DFT results

When PON (alloy, I-42d) is measured, the formation enthalpy is -371.7 kJ/mol (298 K, high-temperature solution calorimetry in sodium molybdate melt). PON (phosphoryl nitride) [Cc] was studied in r²SCAN, where its heat of formation equals -1.28 eV per atom. Pd4Au4Sb [I4/mmm] was studied in GGA-PBEsol, where its heat of formation equals -0.18 eV per atom. Within r2SCAN+U, CuPtO2 [I-4m2] is found to have a heat of formation of -0.69 eV per atom. Within r2SCAN+U, La3YCr4O16 [P1] is found to have a heat of formation of -2.77 eV per atom. Within r2SCAN+U, MgRh2TiO6 [R3] is found to have a heat of formation of -2.06 eV per atom. Within HSE06+D3, Ca2TeBr2 [R3m] is found to have a heat of formation of -2.11 eV per atom. Within GGA-PBEsol, ordered LaGa1.5Al0.5N3 [P1] is found to have a heat of formation of -0.96 eV per atom. Li5Nb5WO18 [P3] was studied in r2SCANh, where its heat of formation equals -2.73 eV per atom. Within r²SCAN, Mn2Fe3Ni3 [R-3m] is found to have a heat of formation of -0.12 eV per atom. Within r2SCAN+rVV10, Na3Se4 [P1] is found to have a heat of formation of -0.83 eV per atom. Ti3Nb2C3N2 [R-3m] was studied in r²SCAN, where its heat of formation equals -1.23 eV per atom. Mg2AlB4O [R-3m] was studied in r²SCAN, where its heat of formation equals -0.79 eV per atom. MgZnBr4 [Cmcm] was studied in r²SCAN, where its heat of formation equals -1.32 eV per atom. Within r²SCAN, Nb3B4Se [P-6m2] is found to have a heat of formation of -0.73 eV per atom. Within GGA-PBEsol, Ho3NbO7 [P21/c] is found to have a heat of formation of -3.41 eV per atom. Mn3NbO8 [P1] was studied in HSE, where its heat of formation equals -1.97 eV per atom.